DFT results

1. trigonal Hf2TaPtS8 (space group P3m1, trigonal): DFT (r2SCAN) density of states within about 0.4 eV of the Fermi level 0.207 states/eV per atom
2. Cd2Zn2STe3 (space group R3m), on the lattice of Mg2Zn2STe3: DFT (r2SCAN) shear modulus (Hill average) 17.35 GPa, Young's modulus (Hill average) 46.93 GPa, elastic constant C11 75.43 GPa, elastic constant C12 39.34 GPa, elastic constant C13 38.04 GPa
3. KIrAu3C6N6 (space group P312): hybrid DFT (HSE06) (remark: doubtful: it includes the strain energy of another functional's geometry) formation energy 0.24 eV per atom
4. trigonal NbMn8Fe3 (space group P3m1, trigonal): DFT (r2SCAN) (remark: doubtful: it relaxed to a cell whose proportions differ from the given one's by over 8%) magnetic moment 1.66 μB per atom
5. orthorhombic SrLaVO4 (space group Cmcm, orthorhombic): SevenNet-0 (machine-learned potential) volume 14.0 Å³ per atom
6. Bi4STe5 (space group Cm), +0.75% shear strain between [010] and [001]: rev-vdW-DF2 hole mass (harmonic mean over directions) 0.122 m_e, energy relative to the unstrained cell 0.147 meV/atom, shear stress 0.186 GPa
7. orthorhombic MgHF (space group Pmn21, orthorhombic): B1WC theoretical band gap 5.91 eV
8. LaNiAl (space group C2/m): DFT (r2SCAN) formation energy -0.54 eV per atom
9. orthorhombic Hf2TiNi4Ge4 (space group Immm, orthorhombic): DFT (LDA) density of states within about 0.4 eV of the Fermi level 0.463 states/eV per atom
10. rhombohedral Sc4PtAg2Ga (space group R-3m, rhombohedral): TM theoretical band gap 0.00 eV
11. orthorhombic MgSnO2 (space group Imma, orthorhombic): r²SCAN+D3(BJ) volume 16.3 Å³ per atom
12. langasite-type Ca3Al3Si2NbO14: DFT (LDA) (remark: doubtful: it includes the strain energy of another functional's geometry) formation energy -3.32 eV per atom
13. MnFe2MgN (space group P4/mmm): DFT (PBEsol) orbital moment of the most magnetic element 0.033 μB, Poisson's ratio (Hill average) 0.269, longitudinal speed of sound in a polycrystal 7.329 km/s, transverse speed of sound in a polycrystal 4.118 km/s, elastic Debye temperature 619.1 K
14. rhombohedral K2ScTlCl6 (space group R3, rhombohedral), 30% unlike-species pairs, R3 ordering: PBE0-1/3 (remark: doubtful: it includes the strain energy of another functional's geometry) energy relative to the R3 order with 100% unlike pairs -1.649 meV/atom
15. monoclinic Pd5Al2 (space group C2/c, monoclinic): DFT (LDA) (remark: doubtful: it includes the strain energy of another functional's geometry) formation energy -0.67 eV per atom
16. orthorhombic Sr6ZnIn (space group Cmmm, orthorhombic): SevenNet-l3i5 (machine-learned potential) volume 44.6 Å³ per atom
17. orthorhombic CuAlS2 (space group Pmn21, orthorhombic): HSEsol theoretical band gap 1.23 eV; vs expt.: CuAlS2 (I-42d): band gap 3.55 eV (as the free exciton's energy, at 10 or 77 K, by photoluminescence, on a single crystal)
18. cubic ZrS (space group F-43m, cubic): DFT (PBEsol) density of states within about 0.2 eV of the Fermi level 1.070 states/eV per atom, mean Fermi velocity 3.392 10⁵ m/s, energy relative to the P4/nmm structure 592.1 meV/atom
19. Ru3Co2Ga5 (space group R-3m): PBEsol+DMFT theoretical band gap 0.00 eV
20. Nb2AlC MAX phase: SevenNet-0 (machine-learned potential) shear modulus (Hill average) 48.97 GPa, Young's modulus (Hill average) 133.2 GPa, elastic constant C11 212.5 GPa, elastic constant C12 123.1 GPa, elastic constant C13 126.3 GPa, elastic constant C33 249.6 GPa; vs expt.: shear modulus 117 GPa (polycrystal, ultrasonic speeds of sound), Young's modulus 286 GPa (polycrystal, ultrasonic speeds of sound)
21. CdZn3Se2Te2 (space group R3m): DFT (r2SCAN) hole mass (harmonic mean over directions) 0.258 m_e
22. Ta3Pd2 (space group I4/mmm), -3% biaxial strain in the (100) plane: PET-OMAD-S (machine-learned potential) volume 16.2 Å³ per atom
23. monoclinic BaSi4O9 (space group C2, monoclinic), with the lattice vectors of PbSi4O9: hybrid DFT (HSE06) mean distance to the nearest neighbour 1.701 Å, mean distance from the Ba site to its 7 nearest neighbours 2.658 Å
24. Gd3Ag3Si2Ge (space group P-62m): PBEsol+U density of states within about 0.2 eV of the Fermi level 0.177 states/eV per atom, spin polarisation near the Fermi level -5.97 %, largest spin moment on one atom 6.903 μB